First-principles data

[r²SCAN] rhombohedral Hf₁₀Mg₅Li₂N₁₆ (space group R3̄m, no. 166): density = 9.72 g/cm3, energy relative to competing phases = 33 meV atom⁻¹, cohesive energy of the solid = 6.27 eV atom⁻¹, DOS at the Fermi level = 0.12 per eV per atom
[PBEsol] hexagonal Cd₂La (space group P6/mmm, no. 191): ω_log = 8.0 meV, intrinsic London penetration depth = 57 nm, ξ0 (clean limit) = 164 nm, superconducting gap variation over the Fermi surface = 68 %, product λ⟨ω²⟩ of EPC constant and mean square phonon frequency = 59 meV²
[r²SCAN] CsNbMoO6 (space group Cc): r2SCAN-calculated ε_inf = 4.62
[r2SCAN+rVV10] tetragonal Th₅Pb₂O₁₂ (space group I4/mmm, no. 139) (remark: without LO-TO splitting): ω_max(Γ) = 594 cm^-1
[r²SCAN] KBeAs (space group P63/mmc): magnetization M = 0.0 μ_B/atom
[r²SCAN] cubic GaZnAu (space group F4̄3m, no. 216): magnetization M = 0.0 μ_B/atom
[r²SCAN] Tl3TaS4 (space group I-43m): mean atomic volume = 29 A^3/atom; vs experimental value: volume 28.20 Å³/atom (diffraction)
[HSE06] monoclinic BiPb₂O₂ (space group C2/m, no. 12): calculated smallest direct gap = 0.95 eV
[PBEsol with the coupling to phonons] CuGeP2 (space group P-4m2): electronic specific heat coefficient γ = 4.11 mJ/(mol K²)
[PBEsol, quasi-harmonic to first order] RbHgAs (space group P63/mmc): mean linear thermal expansivity at 300 K calculated with the PBEsol functional = 24.3 ×10⁻⁶ K⁻¹, average Grüneisen parameter at 300 K (PBEsol) = 1.37
[r²SCAN] triclinic Si₂O₉P₂ (space group P1̄, no. 2) (remark: without LO-TO splitting): ω_max(Γ) = 1234 cm^-1
[r2SCAN+rVV10] cubic NiSi₃P₄ (space group P4̄3m, no. 215): E_form = -0.3 eV atom⁻¹
[HSE06] monoclinic LuLi₃I₆ (space group C2/m, no. 12): calculated smallest direct gap = 3.18 eV
[r²SCAN] Ca2RhH7 (space group Fm-3m): magnetization M = 0.0 μ_B/atom
[r²SCAN] cubic PtNa₂H₆ (space group Fm3̄m, no. 225): magnetization M = 0.0 μ_B/atom
[r²SCAN] BaMg4P (space group Cmcm): density = 3.00 g/cm3, energy relative to competing phases = 123 meV atom⁻¹, cohesive energy of the solid = 2.44 eV atom⁻¹, DOS at the Fermi level = 0.48 per eV per atom